Simulation summary

At the HSE06+BSE level, tetragonal Zn₂CdMgS₄ (#121) (+1.5% uniaxial strain along [110]) shows a n_BSE(589 nm) of 2.481.
According to HSE06, LaSF (P-6m2) (on the lattice of LaSeF) has a calculated band gap E_g of 2.67 eV. In the lab, unstrained LaSF (P4/nmm) shows a band gap of 2.71 eV (powder, diffuse reflectance).
According to r²SCAN, Mo2O2IBr3 (P1) (remark: doubtful: it includes the strain energy of another functional's geometry) has a heat of formation of -1.21 eV/atom.
At the rSCAN level, BeMgSn2As4 (I-4) (remark: doubtful: it includes the strain energy of another functional's geometry) shows a heat of formation of -0.32 eV/atom.